Relaxed structures from a DFT study of interstitial Pt in ZnTe (F-43m)

They can include metastable forms and reference structures, such as a clean host or a free molecule. Learned potentials proposed many of the starting structures, and made any amorphous part.

A periodic cell (PtTe27Zn27, charge +4), relaxed in r2SCAN+rVV10:
55
Lattice="9.1221 0 -9.1221 0 9.1221 -9.1221 9.1221 9.1221 0" pbc="T T T"
Te 10.67 10.65 -16.694
Te 13.665 13.674 -16.737
Te 16.701 16.671 -16.722
Zn 9.129 6.092 -15.187
Zn 12.135 9.097 -15.184
Zn 15.156 12.177 -15.206
Te 13.598 16.681 -13.827
Te 10.625 7.58 -13.677
Te 13.671 10.606 -13.698
Te 10.601 13.662 -13.693
Te 16.696 13.668 -13.688
Te 7.604 10.651 -13.63
Zn 12.141 6.087 -12.166
Zn 9.117 9.096 -12.171
Zn 15.153 9.106 -12.157
Zn 12.059 12.072 -12.242
Zn 9.128 3.057 -12.139
Zn 6.185 6.104 -12.133
Pt 12.858 15.893 -11.457
Te 13.649 7.585 -10.651
Te 16.702 10.616 -10.674
Te 13.62 13.505 -10.698
Te 10.479 16.691 -10.715
Te 10.625 4.561 -10.649
Te 7.605 7.618 -10.597
Te 10.6 10.603 -10.63
Te 4.563 10.682 -10.613
Te 7.562 13.676 -10.636
Zn 9.099 12.181 -9.151
Zn 12.126 3.078 -9.133
Zn 9.115 6.071 -9.139
Zn 15.155 6.092 -9.146
Zn 12.143 9.105 -9.146
Zn 6.066 9.16 -9.12
Zn 9.054 0.113 -8.98
Zn 6.183 2.993 -8.996
Zn 3.056 6.124 -9.006
Te 7.613 4.577 -7.569
Te 4.587 7.626 -7.575
Te 10.59 7.61 -7.63
Te 13.635 10.614 -7.605
Te 7.59 10.666 -7.593
Te 10.628 13.673 -7.624
Zn 12.046 6.025 -6.176
Zn 6.192 0.112 -6.121
Zn 9.101 3.029 -6.079
Zn 3.051 3.065 -6.066
Zn 6.045 6.074 -6.068
Zn 9.088 9.132 -6.092
Te 4.534 4.562 -4.559
Te 7.547 7.614 -4.59
Te 10.62 10.625 -4.577
Zn 6.045 3.077 -3.051
Zn 8.997 6.03 -3.13
Zn 3.046 0.122 -2.996

A periodic cell (PtTe27Zn27, charge +2), relaxed in r2SCAN+rVV10 with forces of up to 0.12 eV/Å left:
55
Lattice="9.1221 0 -9.1221 0 9.1221 -9.1221 9.1221 9.1221 0" pbc="T T T"
Zn 15.25 15.202 -18.158
Zn 12.107 12.194 -18.136
Te 10.669 10.546 -16.707
Te 16.681 16.8 -16.698
Te 13.7 13.657 -16.53
Zn 18.141 15.215 -15.259
Zn 9.264 12.195 -15.246
Te 10.563 7.468 -13.667
Te 13.678 10.232 -13.694
Te 7.701 10.772 -13.658
Te 10.856 13.668 -13.656
Pt 13.697 13.698 -13.659
Te 16.513 13.653 -13.703
Te 13.688 17.164 -13.686
Zn 5.98 6.394 -12.254
Zn 9.119 9.113 -12.199
Zn 12.24 11.855 -12.227
Zn 18.117 12.19 -12.107
Zn 9.217 15.208 -12.103
Te 13.665 13.654 -10.829
Te 16.691 10.544 -10.668
Te 10.679 16.801 -10.673
Te 10.605 4.525 -10.618
Te 13.661 7.472 -10.576
Te 7.598 7.62 -10.644
Te 10.641 10.576 -10.641
Te 4.588 10.768 -10.556
Te 7.641 13.693 -10.605
Zn 15.271 12.196 -9.229
Zn 12.106 15.207 -9.208
Zn 9.128 6.091 -9.117
Zn 6.036 9.112 -9.126
Zn 12.208 9.114 -9.117
Zn 9.122 12.126 -9.125
Te 4.58 7.467 -7.674
Te 13.656 10.775 -7.693
Te 7.647 4.524 -7.621
Te 10.651 7.623 -7.599
Te 7.606 10.571 -7.611
Te 10.592 13.696 -7.64
Zn 6.162 0.294 -6.158
Zn 2.969 8.883 -6.153
Zn 3.015 3.113 -6.102
Zn 6.104 6.016 -6.098
Zn 12.274 6.38 -5.992
Zn 9.129 9.11 -6.042
Zn 6.011 11.856 -6.024
Te 4.559 4.551 -4.564
Te 7.678 7.468 -4.58
Te 10.545 10.771 -4.588
Zn 2.963 0.288 -2.969
Zn 6.104 3.11 -3.024
Zn 3.02 6.017 -3.026
Zn 6.143 8.886 -2.983
Zn 9.118 9.114 -0.002

A periodic cell (PtTe27Zn27, charge +2, net moment 2 μB), relaxed in r2SCAN+rVV10 with forces of up to 0.12 eV/Å left:
55
Lattice="9.1221 0 -9.1221 0 9.1221 -9.1221 9.1221 9.1221 0" pbc="T T T"
Te 10.674 10.619 -16.706
Te 13.704 13.661 -16.696
Te 16.73 16.696 -16.72
Zn 9.149 6.088 -15.178
Te 10.661 7.576 -13.662
Te 7.62 10.621 -13.653
Te 13.708 10.596 -13.681
Te 10.678 13.499 -13.65
Te 16.752 13.669 -13.683
Te 13.846 16.714 -13.63
Pt 11.448 15.894 -12.871
Zn 9.154 9.094 -12.151
Zn 6.084 12.164 -12.159
Zn 6.177 6.027 -12.087
Zn 12.233 12.064 -12.092
Te 16.698 10.649 -10.686
Te 10.662 4.541 -10.633
Te 7.639 7.593 -10.61
Te 13.692 7.569 -10.635
Te 4.584 10.615 -10.618
Te 10.646 10.597 -10.614
Te 7.629 13.658 -10.622
Te 13.687 13.668 -10.639
Te 10.696 16.715 -10.477
Zn 9.015 0.121 -9.071
Zn 9.151 6.058 -9.123
Zn 6.107 9.103 -9.096
Zn 12.176 9.08 -9.123
Zn 9.153 12.145 -9.096
Zn 3.046 12.166 -9.118
Zn 15.196 12.158 -9.134
Zn 6.084 15.2 -9.12
Zn 3.116 6.025 -9.026
Te 7.576 4.563 -7.628
Te 4.595 7.593 -7.566
Te 10.63 7.591 -7.61
Te 7.611 10.632 -7.589
Te 13.644 10.654 -7.628
Te 10.643 13.666 -7.577
Zn 6.134 0.119 -6.192
Zn 9.032 3.006 -6.175
Zn 3.05 3.058 -6.058
Zn 6.079 6.057 -6.054
Zn 12.185 6.107 -6.149
Zn 9.139 9.111 -6.065
Zn 3.05 9.089 -6.05
Zn 6.105 12.147 -6.046
Te 7.597 7.587 -4.577
Te 10.634 10.657 -4.573
Te 4.57 4.542 -4.543
Zn 3.035 0.088 -3.053
Zn 0.024 3.057 -3.032
Zn 3.055 6.064 -3.026
Zn 9.054 6.098 -3.02
Zn 6.079 9.077 -3.033

A periodic cell (PtTe27Zn27), relaxed in r2SCAN+rVV10 with forces of up to 0.10 eV/Å left:
55
Lattice="9.1221 0 -9.1221 0 9.1221 -9.1221 9.1221 9.1221 0" pbc="T T T"
Te 13.694 13.686 -16.756
Te 10.645 10.63 -16.739
Te 16.69 16.687 -16.695
Zn 15.159 18.195 -15.158
Te 10.577 13.702 -13.89
Te 10.664 7.615 -13.698
Te 7.567 10.602 -13.665
Te 13.715 10.671 -13.72
Te 16.759 13.688 -13.694
Te 13.653 16.683 -13.652
Zn 9.138 3.054 -12.157
Zn 6.159 6.119 -12.173
Zn 9.159 9.136 -12.162
Zn 12.212 12.152 -12.211
Pt 11.473 14.432 -11.495
Te 10.659 4.575 -10.657
Te 13.697 7.614 -10.662
Te 16.728 10.633 -10.651
Te 10.675 10.653 -10.675
Te 7.613 13.709 -10.667
Te 7.64 7.631 -10.641
Te 4.584 10.673 -10.645
Te 13.876 13.712 -10.582
Te 10.65 16.872 -10.625
Zn 12.162 9.136 -9.157
Zn 9.176 12.216 -9.174
Zn 12.161 3.054 -9.135
Zn 3.061 6.112 -9.123
Zn 9.139 6.09 -9.133
Zn 6.11 9.16 -9.13
Zn 9.032 0.012 -9.042
Zn 6.112 2.944 -9.032
Te 7.609 4.561 -7.614
Te 4.583 7.627 -7.624
Te 10.645 7.63 -7.635
Te 13.664 10.602 -7.569
Te 7.64 10.682 -7.635
Te 10.668 13.704 -7.609
Zn 12.177 6.113 -6.151
Zn 9.028 2.937 -6.12
Zn 3.048 3.075 -6.084
Zn 0.035 6.085 -6.082
Zn 6.102 6.113 -6.098
Zn 3.064 9.139 -6.094
Zn 9.141 9.162 -6.105
Zn 6.12 12.204 -6.115
Te 4.583 4.581 -4.58
Te 7.623 7.632 -4.582
Te 10.652 10.671 -4.576
Zn 3.071 0.067 -3.059
Zn 3.062 6.101 -3.06
Zn 9.123 6.129 -3.058
Zn 6.087 9.139 -3.063
Zn 6.091 3.078 -3.042
Zn 6.081 6.08 -0.033

A periodic cell (PtTe27Zn27, charge -1, net moment 1 μB), relaxed in r2SCAN+rVV10:
55
Lattice="9.1221 0 -9.1221 0 9.1221 -9.1221 9.1221 9.1221 0" pbc="T T T"
Te 10.642 10.638 -16.719
Te 13.685 13.674 -16.721
Te 16.685 16.712 -16.694
Zn 9.102 6.095 -15.164
Zn 15.153 18.21 -15.153
Te 10.615 13.681 -13.891
Te 10.651 7.606 -13.693
Te 7.575 10.611 -13.664
Te 13.74 10.642 -13.742
Te 16.721 13.675 -13.687
Te 13.644 16.685 -13.643
Zn 6.153 6.112 -12.159
Zn 9.125 9.102 -12.159
Zn 12.223 12.095 -12.209
Pt 11.308 14.254 -11.317
Te 13.688 7.601 -10.652
Te 10.709 10.543 -10.702
Te 10.644 4.557 -10.645
Te 7.611 7.629 -10.62
Te 4.578 10.639 -10.625
Te 16.718 10.634 -10.646
Te 7.496 13.715 -10.649
Te 13.888 13.685 -10.61
Te 10.621 16.897 -10.613
Zn 9.836 12.862 -9.829
Zn 9.053 0.037 -9.051
Zn 6.11 2.972 -9.051
Zn 9.127 6.091 -9.128
Zn 15.16 6.088 -9.105
Zn 12.16 9.093 -9.121
Zn 12.131 15.195 -9.086
Zn 6.15 9.2 -9.034
Te 7.729 10.768 -7.724
Te 7.601 4.559 -7.604
Te 4.574 7.607 -7.63
Te 10.619 7.623 -7.61
Te 13.662 10.608 -7.579
Te 10.649 13.706 -7.486
Zn 6.17 12.12 -6.168
Zn 3.038 3.035 -6.051
Zn 9.051 2.974 -6.107
Zn 6.089 6.113 -6.089
Zn 12.163 6.111 -6.148
Zn 3.067 9.124 -6.097
Zn 9.042 9.198 -6.146
Te 4.569 4.565 -4.569
Te 7.626 7.611 -4.577
Te 10.626 10.633 -4.572
Zn 6.093 9.121 -3.066
Zn 3.044 0.064 -3.034
Zn 0.004 3.047 -3.046
Zn 6.06 3.044 -3.033
Zn 3.045 6.088 -3.048
Zn 9.089 6.087 -3.012
Zn 3.047 3.048 -0.003

A periodic cell (PtTe27Zn27, charge +1, net moment 1 μB), relaxed in r2SCAN+rVV10:
55
Lattice="9.1221 0 -9.1221 0 9.1221 -9.1221 9.1221 9.1221 0" pbc="T T T"
Te 10.655 10.641 -16.729
Te 13.691 13.686 -16.75
Te 16.699 16.674 -16.7
Zn 15.182 18.215 -15.178
Te 10.642 13.676 -13.87
Te 10.665 7.608 -13.698
Te 7.578 10.605 -13.667
Te 13.725 10.642 -13.726
Te 16.751 13.687 -13.692
Te 13.668 16.705 -13.671
Zn 9.142 3.065 -12.16
Zn 6.162 6.149 -12.189
Zn 9.166 9.138 -12.17
Zn 12.225 12.12 -12.206
Pt 11.478 14.451 -11.494
Te 10.657 4.575 -10.657
Te 13.696 7.606 -10.665
Te 16.727 10.64 -10.656
Te 10.67 10.654 -10.668
Te 7.597 13.684 -10.657
Te 7.642 7.639 -10.642
Te 4.58 10.672 -10.645
Te 13.866 13.682 -10.642
Te 10.648 16.874 -10.642
Zn 12.171 9.136 -9.163
Zn 9.164 12.209 -9.16
Zn 12.163 3.063 -9.141
Zn 3.007 6.121 -9.089
Zn 9.144 6.097 -9.144
Zn 6.107 9.164 -9.138
Zn 9.011 0.047 -9.007
Zn 6.112 2.962 -9.013
Te 7.616 4.575 -7.616
Te 4.587 7.607 -7.64
Te 10.64 7.638 -7.642
Te 13.666 10.603 -7.578
Te 7.629 10.673 -7.629
Te 10.661 13.682 -7.596
Zn 12.188 6.146 -6.162
Zn 9.018 2.958 -6.117
Zn 3.058 3.067 -6.075
Zn 0.034 6.086 -6.074
Zn 6.09 6.105 -6.09
Zn 3.057 9.121 -6.1
Zn 9.142 9.166 -6.104
Zn 6.115 12.207 -6.113
Te 4.58 4.574 -4.578
Te 7.639 7.608 -4.588
Te 10.647 10.672 -4.578
Zn 3.08 0.081 -3.076
Zn 6.082 3.067 -3.053
Zn 3.059 6.096 -3.06
Zn 6.098 9.122 -3.053
Zn 9.088 6.132 -3
Zn 6.074 6.084 -0.031

A periodic cell (PtTe27Zn27, charge +3, net moment 1 μB), relaxed in r2SCAN+rVV10 with forces of up to 0.11 eV/Å left:
55
Lattice="9.1221 0 -9.1221 0 9.1221 -9.1221 9.1221 9.1221 0" pbc="T T T"
Te 13.676 13.666 -16.755
Te 10.681 10.645 -16.698
Te 16.714 16.676 -16.733
Zn 9.131 12.162 -15.199
Zn 15.164 12.159 -15.224
Te 13.638 16.685 -13.844
Te 10.631 7.562 -13.692
Te 13.678 10.597 -13.71
Te 16.705 13.644 -13.699
Te 10.632 13.671 -13.689
Te 7.627 10.65 -13.645
Zn 6.175 6.109 -12.181
Zn 9.13 9.084 -12.178
Zn 12.082 12.069 -12.24
Pt 12.866 15.853 -11.472
Te 10.632 4.541 -10.662
Te 13.657 7.577 -10.665
Te 16.706 10.612 -10.677
Te 13.64 13.492 -10.689
Te 10.489 16.687 -10.691
Te 7.609 7.6 -10.625
Te 10.609 10.598 -10.645
Te 4.578 10.662 -10.624
Te 7.571 13.668 -10.645
Zn 9.125 6.065 -9.152
Zn 15.169 6.09 -9.155
Zn 12.151 9.099 -9.157
Zn 9.099 12.161 -9.156
Zn 12.144 3.062 -9.142
Zn 6.075 9.129 -9.128
Zn 9.067 0.121 -9.007
Zn 6.18 3.006 -9.024
Zn 3.025 6.116 -9.04
Te 7.627 4.566 -7.579
Te 4.579 7.6 -7.593
Te 10.607 7.597 -7.642
Te 7.595 10.642 -7.605
Te 13.652 10.614 -7.623
Te 10.633 13.648 -7.626
Zn 12.081 6.031 -6.181
Zn 6.196 0.125 -6.137
Zn 3.047 3.041 -6.075
Zn 6.053 6.063 -6.08
Zn 3.028 9.082 -6.07
Zn 9.101 9.116 -6.101
Zn 9.127 15.196 -6.082
Te 4.543 4.542 -4.571
Te 7.559 7.597 -4.597
Te 10.639 10.596 -4.572
Zn 6.062 3.063 -3.056
Zn 9.019 6.034 -3.12
Zn 3.027 6.068 -3.054
Zn 3.074 0.086 -3.007
Zn 0.011 3.035 -3.038
Zn 6.045 9.097 -3.05

A periodic cell (PtTe27Zn27, charge +2, net moment 2 μB), relaxed in r2SCAN+rVV10 with forces of up to 0.11 eV/Å left:
55
Lattice="9.1221 0 -9.1221 0 9.1221 -9.1221 9.1221 9.1221 0" pbc="T T T"
Te 10.863 10.693 -16.687
Te 13.737 13.681 -16.722
Te 16.761 16.537 -16.704
Pt 8.517 9.763 -15.932
Te 10.687 7.597 -13.705
Te 13.76 10.659 -13.663
Te 10.685 13.675 -13.679
Te 16.752 13.652 -13.676
Te 13.726 16.708 -13.688
Te 7.657 10.615 -13.548
Zn 6.133 6.084 -12.164
Zn 12.213 12.168 -12.159
Zn 9.231 9.07 -12.075
Te 10.639 4.588 -10.701
Te 13.694 7.621 -10.688
Te 4.604 10.617 -10.665
Te 16.729 10.662 -10.676
Te 7.669 13.665 -10.66
Te 13.706 13.705 -10.655
Te 7.636 7.581 -10.632
Te 10.708 10.645 -10.626
Te 10.683 16.732 -10.638
Zn 6.104 3.064 -9.14
Zn 3.082 6.101 -9.111
Zn 9.165 6.092 -9.112
Zn 6.145 9.134 -9.118
Zn 12.195 9.113 -9.111
Zn 9.171 12.152 -9.111
Te 7.618 4.569 -7.626
Te 4.613 7.605 -7.622
Te 10.678 7.591 -7.611
Te 7.654 10.632 -7.613
Te 13.723 10.633 -7.637
Te 10.711 13.651 -7.617
Zn 9.112 3.13 -6.081
Zn 6.13 6.11 -6.099
Zn 12.186 6.096 -6.104
Zn 9.164 9.121 -6.095
Zn 15.176 9.135 -6.101
Zn 6.15 12.147 -6.1
Zn 12.202 12.126 -6.098
Zn 0.102 5.988 -6.03
Zn 3.18 9.098 -6.026
Te 4.573 4.576 -4.626
Te 7.647 7.596 -4.582
Te 10.677 10.626 -4.582
Zn 3.067 0.016 -3.069
Zn 3.076 6.096 -3.077
Zn 9.153 6.114 -3.058
Zn 6.145 9.109 -3.066
Zn 9.164 12.14 -3.072
Zn 6.002 3.174 -3.007
Zn 3.156 3.2 -0.167
Zn 0.066 0.1 -0.114
Zn 6.02 6.045 -0.144

A periodic cell (PtTe27Zn27), relaxed in r2SCAN+rVV10 with forces of up to 0.17 eV/Å left:
55
Lattice="9.1221 0 -9.1221 0 9.1221 -9.1221 9.1221 9.1221 0" pbc="T T T"
Te 10.682 10.565 -16.79
Te 13.632 13.725 -16.821
Te 16.79 16.643 -16.796
Zn 9.129 12.042 -15.305
Zn 15.339 18.226 -15.326
Zn 14.815 12.561 -14.824
Te 10.531 13.647 -13.78
Te 10.663 7.58 -13.694
Te 7.626 10.6 -13.708
Te 13.761 16.835 -13.73
Te 13.629 10.567 -13.639
Te 16.824 13.705 -13.641
Pt 13.067 14.304 -13.074
Zn 3.06 9.126 -12.174
Zn 9.147 9.107 -12.165
Zn 6.092 12.134 -12.19
Zn 6.171 6.105 -12.127
Zn 12.12 12.12 -12.123
Te 10.647 4.548 -10.657
Te 13.688 7.584 -10.67
Te 4.59 10.612 -10.654
Te 16.778 10.558 -10.681
Te 7.618 13.64 -10.675
Te 10.708 16.634 -10.705
Te 7.616 7.633 -10.609
Te 10.609 10.641 -10.617
Te 13.776 13.627 -10.529
Zn 12.168 9.118 -9.152
Zn 9.197 18.153 -9.195
Zn 6.202 2.921 -9.108
Zn 3.075 6.054 -9.109
Zn 9.135 6.08 -9.128
Zn 9.053 12.123 -9.06
Zn 6.151 9.196 -9.05
Te 7.63 4.525 -7.617
Te 4.598 7.579 -7.622
Te 10.605 7.646 -7.62
Te 13.717 10.592 -7.626
Te 10.669 13.634 -7.624
Te 7.471 10.787 -7.474
Zn 12.151 6.162 -6.161
Zn 0.068 6.056 -6.108
Zn 6.095 6.053 -6.096
Zn 3.067 9.076 -6.113
Zn 9.047 9.201 -6.145
Zn 12.192 12.128 -6.099
Te 4.577 4.525 -4.584
Te 7.617 7.579 -4.603
Te 10.66 10.607 -4.594
Zn 3.058 6.056 -3.063
Zn 9.11 6.06 -3.073
Zn 6.105 9.078 -3.075
Zn 9.175 12.114 -3.047
Zn 3.05 3.009 -0.052
Zn 6.105 6.058 -0.071

A periodic cell (PtTe64Zn64), relaxed in r2SCAN+rVV10 with forces of up to 0.10 eV/Å left:
129
Lattice="-12.1628 0 12.1628 0 12.1628 12.1628 -12.1628 12.1628 0" pbc="T T T"
Zn -9.127 9.123 0.021
Zn -0.112 0.015 0.105
Zn -6.056 5.96 0.114
Zn -6.091 9.123 3.041
Zn -9.121 12.152 3.043
Zn -12.18 15.184 3.049
Zn -9.139 6.087 3.062
Zn -3.055 6.066 3.052
Zn -12.159 9.102 3.066
Te -4.575 4.546 4.574
Te -7.602 7.6 4.567
Te -10.644 10.639 4.567
Te -13.697 13.665 4.574
Zn -9.129 3.044 6.084
Zn -0.12 5.954 6.051
Zn -6.091 6.08 6.09
Zn -15.199 9.115 6.083
Zn -9.127 9.119 6.085
Zn -3.042 9.122 6.089
Zn -12.165 12.154 6.09
Zn -6.086 12.159 6.083
Zn -15.24 15.168 6.091
Zn -9.125 15.2 6.088
Te -7.607 4.558 7.608
Te -10.647 7.596 7.606
Te -4.567 7.599 7.602
Te -13.684 10.636 7.607
Te -7.604 10.637 7.604
Te -16.748 13.657 7.613
Te -10.643 13.675 7.602
Te -13.731 16.669 7.642
Zn -9.111 0.033 9.114
Zn -6.084 3.044 9.128
Zn -15.213 6.076 9.135
Zn -9.129 6.076 9.127
Zn -3.063 6.088 9.137
Zn -18.201 9.139 9.121
Zn -12.17 9.116 9.129
Zn -6.087 9.118 9.125
Zn -0.027 9.125 9.123
Zn -15.195 12.167 9.127
Zn -9.126 12.158 9.124
Zn -3.047 12.153 9.119
Zn -12.158 15.177 9.139
Zn -6.091 15.199 9.123
Zn -9.116 18.201 9.111
Te -10.65 4.553 10.65
Te -7.607 7.596 10.646
Te -10.647 10.637 10.647
Te -4.568 10.639 10.644
Te -7.604 13.675 10.642
Te -16.732 16.716 10.65
Te -10.644 16.69 10.643
Te -13.707 19.759 10.646
Te -13.688 7.59 10.652
Te -16.703 10.655 10.652
Te -19.76 13.691 10.65
Te -13.688 13.673 10.655
Zn -12.136 18.265 12.132
Zn -9.14 3.029 12.168
Zn -12.177 6.066 12.175
Zn -6.101 6.067 12.168
Zn -15.213 9.107 12.169
Zn -9.13 9.117 12.168
Zn -3.071 9.099 12.159
Zn -12.175 12.147 12.172
Zn -18.242 12.166 12.163
Zn -6.093 12.154 12.163
Zn -15.201 15.209 12.172
Zn -9.143 15.177 12.157
Zn -3.052 15.185 12.178
Te -13.697 4.544 13.695
Te -16.728 7.585 13.7
Te -10.652 7.591 13.686
Te -19.765 10.641 13.677
Te -13.695 10.625 13.695
Te -7.608 10.636 13.684
Te -22.818 13.67 13.698
Te -16.724 13.682 13.688
Te -10.656 13.672 13.687
Te -4.575 13.665 13.697
Te -19.783 16.708 13.693
Te -13.672 16.732 13.672
Te -7.643 16.671 13.729
Te -16.739 19.745 13.687
Te -10.647 19.759 13.704
Te -13.73 22.758 13.727
Zn -9.138 6.076 15.21
Zn -12.17 9.108 15.211
Zn -6.085 9.115 15.197
Zn -15.208 12.164 15.208
Zn -9.129 12.167 15.194
Zn -18.246 15.201 15.207
Zn -12.173 15.209 15.2
Zn -6.093 15.171 15.236
Zn -15.199 18.235 15.197
Zn -15.236 24.31 15.233
Te -13.701 7.585 16.726
Te -16.727 10.637 16.727
Te -10.652 10.654 16.703
Te -19.769 13.678 16.726
Te -13.687 13.682 16.726
Te -7.614 13.659 16.746
Te -22.818 16.699 16.723
Te -16.725 16.721 16.725
Te -10.651 16.717 16.733
Te -13.687 19.748 16.736
Te -19.762 19.758 16.711
Te -16.746 22.786 16.745
Zn -9.121 9.136 18.2
Zn -12.161 12.167 18.241
Zn -15.208 15.201 18.244
Zn -18.241 18.257 18.238
Zn -12.171 18.232 18.261
Zn -18.28 24.289 18.277
Te -22.873 19.745 19.579
Te -13.678 10.642 19.765
Te -16.728 13.678 19.768
Te -10.647 13.69 19.762
Te -19.764 16.728 19.763
Te -13.694 16.709 19.782
Te -16.713 19.758 19.762
Te -19.789 22.772 19.789
Zn -12.168 15.193 21.298
Pt -22.007 20.492 21.988
Te -13.699 13.672 22.815
Te -16.726 16.701 22.818
Te -22.836 22.948 22.839
Te -19.589 19.747 22.869

A periodic cell (PtTe64Zn64, charge -2), relaxed in r2SCAN+rVV10:
129
Lattice="-12.1628 0 12.1628 0 12.1628 12.1628 -12.1628 12.1628 0" pbc="T T T"
Zn -6.055 6.061 0.019
Zn -9.185 9.163 0.122
Zn -3.02 0.02 3.024
Te -4.552 4.558 4.556
Te -7.601 7.598 4.565
Te -10.647 10.648 4.566
Te -13.664 13.701 4.554
Zn -6.015 0.121 6.019
Zn -15.126 9.141 6.027
Zn -6.075 6.078 6.078
Zn -0.015 6.065 6.061
Zn -9.125 9.126 6.079
Zn -12.164 12.173 6.091
Zn -15.178 15.219 6.089
Zn -9.115 15.161 6.074
Te -7.597 4.556 7.599
Te -10.637 7.596 7.602
Te -4.561 7.598 7.604
Te -7.602 10.64 7.604
Te -13.671 10.654 7.604
Te -16.673 13.713 7.609
Te -10.653 13.673 7.61
Te -13.681 16.715 7.609
Zn -9.102 0.056 9.11
Zn -15.146 6.061 9.097
Zn -9.12 6.075 9.122
Zn -12.165 9.122 9.117
Zn -6.078 9.125 9.126
Zn -15.252 12.104 9.147
Zn -9.126 12.165 9.126
Zn -18.235 15.197 9.121
Zn -12.193 15.175 9.138
Zn -6.072 15.165 9.113
Zn -15.195 18.244 9.127
Zn -0.118 9.163 9.183
Zn -9.156 18.073 9.165
Te -10.64 4.553 10.643
Te -13.673 7.602 10.643
Te -7.598 7.595 10.641
Te -16.804 10.555 10.589
Te -10.645 10.638 10.646
Te -4.563 10.648 10.65
Te -13.709 13.639 10.646
Te -16.719 16.719 10.646
Te -19.75 13.696 10.659
Te -7.608 13.676 10.651
Te -10.709 16.676 10.709
Te -13.73 19.759 10.696
Zn -12.129 0.001 12.132
Zn -15.2 3.068 12.141
Zn -15.23 9.135 12.135
Zn -18.227 12.127 12.137
Zn -12.153 6.095 12.154
Zn -9.116 9.122 12.165
Zn -12.175 12.151 12.176
Zn -6.089 12.177 12.162
Zn -21.261 15.207 12.167
Zn -15.21 15.18 12.175
Zn -9.137 15.176 12.191
Zn -18.237 18.243 12.176
Zn -12.207 18.238 12.208
Zn -15.216 21.285 12.191
Te -13.679 4.574 13.682
Te -16.715 7.601 13.693
Te -10.643 7.603 13.675
Te -13.679 10.61 13.684
Te -19.767 10.677 13.723
Te -7.602 10.658 13.67
Te -10.645 13.641 13.709
Te -22.8 13.692 13.682
Te -16.725 13.652 13.677
Te -4.551 13.7 13.668
Te -19.731 16.683 13.674
Te -13.709 16.691 13.709
Te -7.606 16.711 13.684
Te -16.683 19.738 13.678
Te -10.695 19.757 13.733
Te -13.667 22.824 13.67
Zn -9.098 6.062 15.146
Zn -6.024 9.147 15.124
Zn -12.138 3.07 15.202
Zn -15.201 6.098 15.204
Zn -18.246 9.125 15.199
Zn -12.131 9.137 15.236
Zn -21.277 12.19 15.226
Zn -15.192 12.158 15.193
Zn -12.174 15.181 15.21
Zn -6.085 15.217 15.183
Zn -9.124 18.242 15.196
Zn -12.19 21.284 15.218
Zn -9.149 12.105 15.252
Zn -18.141 15.242 15.253
Zn -15.278 18.14 15.28
Te -19.681 19.739 16.515
Te -13.69 7.602 16.719
Te -16.722 10.64 16.724
Te -19.742 13.684 16.709
Te -13.675 13.652 16.727
Te -7.608 13.71 16.676
Te -22.775 16.733 16.726
Te -10.644 16.718 16.721
Te -13.675 19.735 16.687
Te -16.697 22.825 16.701
Te -10.58 10.554 16.813
Te -16.832 16.8 16.833
Zn -15.252 15.243 18.141
Zn -15.197 9.126 18.248
Zn -12.134 12.128 18.228
Zn -18.243 12.174 18.244
Zn -9.12 15.196 18.236
Zn -12.173 18.243 18.24
Zn -21.056 21.163 18.266
Zn -18.978 19.007 18.969
Te -16.706 13.684 19.744
Te -13.67 16.681 19.733
Te -16.518 19.735 19.682
Te -19.699 23.062 19.718
Te -13.721 10.679 19.769
Te -10.652 13.693 19.755
Te -19.779 16.579 19.777
Te -23.076 19.774 19.844
Pt -20.456 20.212 20.468
Zn -18.254 21.149 21.079
Zn -15.226 12.191 21.279
Zn -12.162 15.206 21.264
Te -13.68 13.691 22.802
Te -16.722 16.731 22.777
Te -22.784 22.803 22.787
Te -19.845 19.769 23.087
